Computed values

When monoclinic B4Cu4S7 (C2) is calculated with r2SCAN meta-GGA, the calculated band gap is 1.5 eV. We ran r2SCAN+rVV10 on monoclinic Al3F13K2Tl2 (P21/m) and found that its calculated band gap is 4.9 eV. We ran HSE06 hybrid DFT on tetragonal F4Lu2NaO4Ta (I-42m) and found that its calculated band gap is 7.2 eV. We ran r2SCAN meta-GGA on hexagonal B6Ta2Zr (P63/mmc) and found that its calculated band gap is 0.0 eV. When defect chalcopyrite CdAl2Se4 (I-4) is calculated with HSEsol, the calculated band gap is 3.1 eV. Experimentally, CdAl2Se4 (I-4) has a band gap of 3.08 eV (13 K, optical energy gap). When orthorhombic MgN2Si (Pmc21) is calculated with HSE06 hybrid DFT, the calculated band gap is 4.8 eV. In the lab, MgN2Si (wurtzite-type superstructure, orthorhombic, Pna21) shows a band gap of 5.6 eV (powder, X-ray absorption and emission spectroscopy). We ran HSE06 hybrid DFT on orthorhombic I4Ta (Cmc21) and found that its calculated band gap is 1.2 eV. When rhombohedral Hf2O6SrYb (R3) is calculated with HSE06 hybrid DFT, the calculated band gap is 2.2 eV. We ran DFT (PBE) on orthorhombic FeMnP4 (P21212) and found that its calculated band gap is 0.0 eV. When Ag2SiP2 (I-42d) is calculated with DD-r2SCANH with spin-orbit coupling, the calculated band gap is 0.7 eV. When monoclinic Ca3S4Sr (C2/m) is calculated with HSEsol, the calculated band gap is 3.2 eV. When rock-salt DyS is calculated with r2SCAN meta-GGA (remark: 4f levels left out), the calculated band gap is 0.0 eV. When monoclinic Bi2O2Se3Sr2 (C2/m) is calculated with HSE06 hybrid DFT, the calculated band gap is 1.6 eV. When orthorhombic GaLi2NaP2 (Pmc21) is calculated with DD-r2SCANH with spin-orbit coupling, the calculated band gap is 1.7 eV. When C15 TiFe2 (Fd-3m) is calculated with DFT (PBE), the calculated band gap is 0.0 eV. We ran DD-r2SCANH with spin-orbit coupling on Li2OsF5 (I422) and found that its calculated band gap is 4.9 eV. When trigonal Br6HfMg2 (P3m1) is calculated with HSE06 hybrid DFT, the calculated band gap is 1.5 eV. We ran r2SCAN+rVV10 on monoclinic Cl2NbSSe (Cm) and found that its calculated band gap is 1.3 eV. We ran HSE06 hybrid DFT on anti-Ruddlesden-Popper Ba4Bi2O and found that its calculated band gap is 1.1 eV. We ran HSE06 hybrid DFT on rhombohedral Co3InS2Sn (R-3m) and found that its calculated band gap is 0.7 eV. We ran GW (G0W0@HSE06) on orthorhombic KLuSe3Zn (Cmcm) and found that its calculated band gap is 4.0 eV. We ran HSE06+D3 on hexagonal BaI2 and found that its calculated band gap is 3.8 eV. When monoclinic BrHgI (Pc) is calculated with r2SCAN+D4, the calculated band gap is 2.4 eV. Measurements on BrHgI (alloy, Cmc21) find a band gap of 2.7 eV (approximate absorption edge from UV-vis diffuse reflectance). When trigonal Li3O2Tl (P-3m1) is calculated with r2SCANh, the calculated band gap is 2.3 eV.